- BiVSe$_{4}$ (space group Cm, monoclinic): GGA-PBE atomic volume 26.4 Å^3/atom
- cubic perovskite RbZnF$_{3}$: SevenNet-0 (machine-learned potential) G$_{H}$ 31.02 GPa, E$_{Hill}$ 80.54 GPa, c$_{11}$ 104.2 GPa, c$_{12}$ 47.57 GPa, c$_{44}$ 32.97 GPa, highest phonon frequency at q = 0 for the cell used in the calculation 452.8 cm^-1
- Ta$_{5}$CrC$_{6}$ (space group Cmmm, orthorhombic): GGA-PBE atomic volume 10.9 Å^3/atom
- GeZrSi$_{2}$O$_{8}$ (space group I-4, tetragonal): GGA-PBEsol calculated E$_{g}$ (direct) 2.111 eV
- CdZnTe$_{2}$ (space group P3m1, trigonal): r2SCAN+rVV10 calculated bandgap energy 1.31 eV
- Ga2Al3As5 (space group I-4m2), at 6 GPa: PBE0 calculated bandgap energy 2.58 eV
- Mg2Zn3O5 (space group R-3m), at 3 GPa: LDA CBM effective mass 0.29 m₀
- normal spinel MgGa$_{2}$O$_{4}$, -2% biaxial strain in the (001) plane: GGA-PBEsol (remark: without LO-TO splitting) ω$_{max}$(Γ) 693 cm^-1 [lab value: unstrained MgGa2O4 (alloy, Fd-3m): highest zone-centre phonon 752.2 cm⁻¹ (Raman)]
- Na$_{2}$PtO$_{3}$ (space group Fddd, orthorhombic), -3% biaxial strain in the (001) plane: HSE06@PBE calculated bandgap energy 3.11 eV
- Ti$_{2}$NbN$_{3}$ (space group Pmmn, orthorhombic): LDA (remark: doubtful: it includes the strain energy of another functional's geometry) ΔE vs. Pmmm order -3.295 meV/atom
- Sc$_{2}$Ge$_{2}$Te$_{5}$ (space group P-3m1, trigonal), -3% uniaxial strain along [1-100]: rev-vdW-DF2 a-axis length 4.082 Å, c 17.21 Å, mass per unit volume 5.735 g/cm^3, average nearest-neighbor distance 2.893 Å, shortest Te–neighbor distance in the first coordination shell 2.824 Å, longest Te bond length in the first coordination shell 3.065 Å
- CuO (space group P42/mmc): r²SCAN (remark: without LO-TO splitting) ω$_{max}$(Γ) 542 cm^-1 [lab value: CuO (monoclinic tenorite, C2/c): highest zone-centre phonon 633.5 cm⁻¹ (powder, in situ Raman)]